DFT-PBE predicts that wurtzite GaP has a volume of 20.9 Å³/atom. In the lab, GaP (F-43m) shows a volume of 20.24 Å³/atom (diffraction).
MACE-MPA-0+D3(BJ) (machine-learned potential) gives trigonal AlGaIn2N4 (P3m1) (P3m1 atomic arrangement with 40% mixed pairs) a volume of 13.2 Å³/atom.
DFT-PBE gives Pb5Se2Te3 (R3m) a formation energy of -0.32 eV/atom.
optB88-vdW predicts that tetragonal SnSiO4 (I-4) has an electron effective mass of 0.58 m_e.
DFT-PBEsol gives wurtzite CdTe (P63mc) (at 1 GPa) a volume of 33.6 Å³/atom. Experimentally, CdTe (F-43m) at ambient pressure has a volume of 34.01 Å³/atom (diffraction).
r2SCAN+D3(BJ) gives KRbSeBr6 (P4/nmm) (remark: doubtful: it includes the strain energy of another functional's geometry) an energy relative to the I-4m2 order of -0.474 meV/atom.
DFT (LDA) gives monoclinic Cd3PbSe4 (Cm) a volume of 27.4 Å³/atom.
PW91 gives cubic W2Mg (Fd-3m) a bulk modulus of 171 GPa.
DFT-PBE predicts that rhombohedral PtMgSr3O6 (R-3c) (uniaxial [1-100] strain of -2.4%, laterally clamped) (remark: doubtful) has an electron effective mass of 5.39 m_e.
SCAN predicts that tetragonal VPbO3 (P4mm) (FM state) (remark: doubtful: it includes the strain energy of another functional's geometry) has a formation energy of -2.17 eV/atom.
DFT-r2SCAN gives hexagonal HgLa2 (P63/mmc) a formation energy of -0.38 eV/atom.
DFT-PBE gives Ca2Au2Pb (P4/mbm) (+2% uniaxial strain along [110]) a density of states within about 0.2 eV of the Fermi level of 0.436 states/eV per atom and a uniaxial stress, positive in tension of 1.214 GPa.